shirokshinite (KNaMg2Si4O10F2): calculated and measured properties

### Volume
| source | value | notes |
|---|---|---|
| SevenNet-l3i5 (machine-learned potential) | 12.66 Å³/atom | calculated |
| B3LYP | 12.51 Å³/atom | calculated |
| r²SCAN+rVV10 | 11.86 Å³/atom | calculated |
| PET-MAD-S 1.6 (machine-learned potential) | 12.04 Å³/atom | calculated |
| DFT (r2SCAN) | 12.06 Å³/atom | calculated |
| hybrid DFT (HSE06) | 12.29 Å³/atom | calculated |
| DFT-PBEsol | 12.22 Å³/atom | calculated |
| experiment | 12.02 Å³/atom | diffraction |